orthorhombic niobia [Cmmm] by SevenNet-l3i5 (machine-learned potential) -> volume 14.4 Å³/atom; vs expt.: Nb2O5 (C2/c): volume = 11.91 Å³/atom (diffraction)
trigonal ScCu2InO4 [P-3m1], +1% uniaxial strain along [1-100] by DFT-PBE -> volume 13.7 Å³/atom
cubic lanthanum aluminum oxide, at 9 GPa by PET-OMAD-S (machine-learned potential) -> volume 10.5 Å³/atom; vs expt.: LaAlO3 (Pm-3m) at ambient pressure: volume = 11.08 Å³/atom (diffraction)
InGaZnO4 [R3m], -0.75% biaxial strain in the (0001) plane by DFT-r2SCAN -> volume 11.6 Å³/atom
cubic Ba2BiTaO6 by PET-OMat-S (machine-learned potential) -> volume 16.4 Å³/atom
InAlPSb [Pmm2], +0.75% biaxial strain in the (010) plane by SevenNet-l3i5+D3(BJ) (machine-learned potential) -> volume 27.3 Å³/atom
orthorhombic BaHfTi2O7 [Imma], at 16 GPa by DFT-r2SCAN -> volume 11.4 Å³/atom
tetragonal BaSnO2S [P4/mmm] by DFT-PBEsol -> volume 17.8 Å³/atom
rock-salt lithium chloride, at 3 GPa by DFT (LDA) -> volume 14.3 Å³/atom; vs expt.: LiCl (Fm-3m) at ambient pressure: volume = 17.00 Å³/atom (diffraction)
monoclinic RhCuAl2 [P2/m] by DFT-PBE -> volume 14.0 Å³/atom
α-Sn [Fd-3m] by DFT-PBEsol -> volume 34.9 Å³/atom; vs expt.: volume = 34.19 Å³/atom (diffraction)
Sn2PbSi [Pmm2] by PW91 -> volume 34.3 Å³/atom
cubic K2TeBrF6 [Fm-3m] by DFT (LDA) -> volume 21.3 Å³/atom
rhombohedral Cs2TeBr3I3 [R3m] by DFT-PBEsol -> volume 40.1 Å³/atom
Rb2PtF6 [P-3m1] by DFT-r2SCAN -> volume 16.2 Å³/atom
cubic Ag2CoSn [F-43m] by MACE-MPA-0 (machine-learned potential) -> volume 16.9 Å³/atom
rhombohedral IrPb [R-3m] by PET-OMAD-S (machine-learned potential) -> volume 19.4 Å³/atom; vs expt.: IrPb (P63/mmc): volume = 19.21 Å³/atom (diffraction)
rhombohedral ordered CdSn0.5Ge0.5O3 [R3], +2.4% biaxial strain in the (0001) plane by DFT-PBE -> volume 13.1 Å³/atom
hexagonal Ti3ReSe8 [P-6m2], at 0.5 GPa by vdW-DF -> volume 24.1 Å³/atom
Co2CuAl5 [Pm] by DFT-PBEsol -> volume 13.0 Å³/atom
GaInO3 [C2/m], at 4 GPa by DFT-PBE -> volume 11.8 Å³/atom; vs expt.: GaInO3 (P63/mmc) at ambient pressure: volume = 11.42 Å³/atom (diffraction)
orthorhombic RuSbAs [Pmn2_1], +2% biaxial strain in the (010) plane by DFT-PBE -> volume 20.1 Å³/atom
AgIn2 [R3m], at 1.5 GPa by PET-MAD-S 1.6 (machine-learned potential) -> volume 22.0 Å³/atom; vs expt.: AgIn2 (I4/mcm) at ambient pressure: volume = 22.17 Å³/atom (diffraction)
rock-salt SnSe [Fm-3m] by PET-OMat-S (machine-learned potential) -> volume 27.8 Å³/atom; vs expt.: volume = 27.27 Å³/atom (diffraction)